Simulation summary

Q: What does HSE06 give for tetragonal Ni2LuYSb2 (P-4m2, no. 115) (remark: doubtful: it includes the strain energy of another functional's geometry)?
A: The enthalpy of mixing ΔH_mix from the F-43m end members LuNiSb and YNiSb is 1.79 meV atom⁻¹.

Q: What does r²SCAN give for the tetragonal ZrCo2Si2(100) surface (I4/mmm, no. 139) (9.3 Å slab)?
A: The vacuum work function is 4.5 eV.

Task: estimate the PET-OMat-S (machine-learned potential) result for LaPd3Pt2 (P6/mmm).
Answer: elastic Debye temperature θD 248.1 K

Q: What does PBEsol give for a two-dimensional structure of As2Se2S?
A: The harmonic average of the effective mass of holes over crystal directions is 0.381 m0 and the ΔE_mix vs. isostructural 2D As2Se3 and 2D As2S3 is -5.149 meV atom⁻¹.

Task: estimate the HSE06@PBE result for the orthorhombic ordered In0.8Ga0.2P(100) surface (Imm2, no. 44) (6.1 Å slab).
Answer: EA 4.5 eV

Q: What does PBEsol give for a neutral H monovacancy in rhombohedral NaH6Al3Se2O14 (R-3m, no. 166) (cell size N_atoms = 26)?
A: The net spin magnetic moment per cell is 1 μ_B and the maximum atom-resolved spin moment is 0.591 μ_B.

Task: estimate the PBE+D3 result for the rhombohedral ordered Sn0.25Si0.25Ge0.5(11-20) surface (R3m, no. 160) (slab thickness 4.1 Å, H-passivated).
Answer: VBM depth below vacuum 5.0 eV

Task: estimate the PBE result for VMoNi4 (C2/m).
Answer: mean Ni–neighbor distance (12 nearest neighbors) 2.562 angstrom

Task: estimate the MACE-MPA-0 (machine-learned potential) result for VCo2NiSi2 (P21/m).
Answer: atomic volume 12 A^3/atom

Task: estimate the PBEsol result for Te-site P (site 2 of 2) in monoclinic ordered Cs0.5Rb0.5InTe2 (C2, no. 5) (1 out of 16).
Answer: net spin magnetic moment per cell 1 μ_B and maximum atom-resolved spin moment 0.350 μ_B

Task: estimate the rev-vdW-DF2 result for rhombohedral In2ZnS4.
Answer: calculated energy of the lowest unoccupied state relative to the highest occupied state 0.176 eV

Q: What does PBE+D3 give for monoclinic BiSbSe2Te (C2/m, no. 12)?
A: The calculated direct gap Eg,dir is 0.268 eV.
In experiments on BiSbSe2Te (tetradymite solid solution, R-3m), the band gap is 0.3 eV (77 K, scanning tunneling spectroscopy).